Simulation summary

[PET-OMat-S (machine-learned potential)] Ag2HfS2Se in C2/m, -1% uniaxial strain along [010]: E(ε) − E(0) = 0.415 meV atom⁻¹, stress along the uniaxial loading direction (positive for tension) = -0.573 GPa
[HSE06+D3] Bi2Sb2STe5 in R3m: cell volume per atom = 31.9 A^3/atom
[DFT-r2SCAN] InAg₆Al in P4/mmm, #123 (remark: without LO-TO splitting): highest Γ-point phonon frequency = 209 cm-1
[DFT-PBEsol] chalcopyrite MgSiAs₂ in I4̄2d, #122, +1.5% shear, axes [100] and [001]: computed band gap = 1.05 eV [measured: unstrained MgSiAs2 (I-42d): band gap 1.83 eV]
[DFT-HSE06] ferroelectric orthorhombic ZrO₂, biaxially strained by -1.5% in the (010) plane: cell volume per atom = 11.1 A^3/atom [measured: unstrained ZrO2 (Pca21): volume 11.28 Å³/atom (diffraction)]
[r2SCAN+SOC] CaYLi₂Pb₂ in P3̄m1, #164, keeping the CaYLi₂Sn₂ lattice: computed band gap = 0.00 eV
[DFT-PBEsol] Mn₂SiGe in P2₁, #4, biaxially strained by -1.6% in the (001) plane: cell volume per atom = 11.6 A^3/atom
[DFT-HSE06] Co2AlSi in Fm-3m, no spin: cell volume per atom = 10.5 A^3/atom
[DFT-PBEsol] MgZn₄S₃Se₂ in R3m, #160: hole effective mass mh* harmonically averaged over directions = 0.358 m_e
[DFT-r2SCAN] BaAgInGa₂ in Imm2, #44: unit-cell edge length a = 4.581 Å, lattice parameter b = 4.582 Å, unit-cell edge length c = 11.73 Å, volumetric mass density = 6.737 g/cm^3, avg. NN distance rNN = 2.879 Å
[TPSS] VW₂ in I4/mmm, #139: electronic DOS in a window of about ±0.2 eV centered on the Fermi energy = 0.449 states/eV per atom, average vF = 6.855 10⁵ m/s
[DFT-PBEsol] FrTlMnF₅ in Pmmm, #47: aggregate shear-wave velocity VS = 1.351 km s⁻¹, Debye temperature ΘD from the average sound velocity = 164.9 K
[DFT-r2SCAN] NbW₃Ni₄Ge₄ in Pm, #6, (001) in-plane biaxial strain of +1.5%, no out-of-plane cell relaxation: electronic DOS in a window of about ±0.4 eV centered on the Fermi energy = 0.441 states/eV per atom, E(ε) − E(0) = 9.326 meV atom⁻¹, average in-plane stress (tensile positive) = 7.014 GPa
[SevenNet-l3i5 (machine-learned potential)] MgIn₂SiSe₆ in R3̄, #148: elastic modulus C44 = 15.62 GPa, Poisson's ratio from the Hill-averaged bulk and shear moduli = 0.311, polycrystalline longitudinal sound velocity = 3.742 km s⁻¹, aggregate shear-wave velocity VS = 1.958 km s⁻¹, Debye temperature ΘD from the average sound velocity = 225.8 K
[DFT (LDA)] γ-MoC: electronic DOS in a window of about ±0.2 eV centered on the Fermi energy = 0.209 states/eV per atom, average vF = 5.801 10⁵ m/s
[HSEsol] Na₂HgBr₄ in Cmmm, #65: computed band gap = 2.89 eV
[r2SCAN+rVV10] LiZrPdAl in P4̄3m, #215 (remark: doubtful: it includes the strain energy of another functional's geometry): heat of formation = -0.53 eV per atom
[rev-vdW-DF2] Hf3VS8 in R-3m: degree of spin polarisation around EF = 76.33 %
[DFT-HSE06] AgAlSiTe₂Se₂ in C2, #5, ordered C2 structure with 100% unlike-atom pairs: cell volume per atom = 28.0 A^3/atom
[MS1] Al6NP4As in P3m1: onset of the high-absorption region (α ≥ 10/μm) = 3.878 eV, power reflection coefficient at 589 nm = 23.79 %, RI at 589 nm = 2.901, optical extinction coefficient at a wavelength of 589 nm = 0.092, RI at 193 nm = 2.033, optical extinction coefficient at a wavelength of 193 nm = 2.681
[DFT-r2SCAN] TiVMo₂N₂ in Amm2, #38: unit-cell edge length a = 2.926 Å, lattice parameter b = 7.202 Å, unit-cell edge length c = 6.717 Å, volumetric mass density = 7.479 g/cm^3, avg. NN distance rNN = 1.979 Å
[DFT-r2SCAN] Pt6GaSn in Fm-3m, at 9 GPa: cell volume per atom = 15.1 A^3/atom
[DFT-HSE06] SrMg₂Pt in Cmcm, #63: heat of formation = -0.66 eV per atom
[DFT-PBEsol] TaNbVO₆ in Cm, #8, magnetic configuration: parallel: net spin moment = 0.33 μB per atom